Simulation summary

At the optPBE-vdW level, AgAuSn₄ (No. 10) shows a volume of 26.7 Å³/atom.
At the r2SCAN level, PtSi4C4Sn (P3m1) shows a volume of 12.7 Å³/atom.
At the PET-OMAD-S (machine-learned potential) level, Hf2TaCN2 (I4/mmm) shows a volume of 11.3 Å³/atom.
In experiments on CsF6Sb (R-3), the volume is 18.62 Å³/atom (diffraction). According to PET-MAD-S 1.6 (machine-learned potential), CsF₆Sb (No. 225) has a volume of 28.9 Å³/atom.
According to r2SCAN, O₂RbY (No. 194) has a volume of 17.1 Å³/atom.
At the GFN1-xTB (tight binding) level, In4AlP4Bi (Imm2) shows a volume of 27.7 Å³/atom.
At the r2SCAN level, CdHg₃Te₆Zn₂ (No. 156) shows a volume of 33.1 Å³/atom.
According to HISS, InTeS (Cmcm) (at 3 GPa) has a volume of 24.7 Å³/atom.
At the SG4 level, Cd2Si2PSb3 (C2) shows a volume of 27.1 Å³/atom.
At the PBEsol level, In2SbBi (I-42d) shows a volume of 36.2 Å³/atom.
According to LDA, InMg₅ (No. 189) has a volume of 21.5 Å³/atom.
According to LDA, Rb2InGaH4 (Amm2) has a volume of 19.8 Å³/atom.
At the PET-OMat-S (machine-learned potential) level, Ba₂H₇Re (No. 8) (-0.8% isotropic strain within the (001) plane) shows a volume of 14.5 Å³/atom.
According to r2SCAN+rVV10, RuTa₃W₂ (No. 35) has a volume of 16.3 Å³/atom.
Experiment gives unstrained O2Si (P3221) a volume of 12.58 Å³/atom (298 K, diffraction). At the PBEsol level, O₂Si (No. 14) (-0.8% isotropic strain within the (001) plane) shows a volume of 14.8 Å³/atom.
According to PET-OMat-S (machine-learned potential), Cd4S2SeTe (C2/m) has a volume of 23.6 Å³/atom.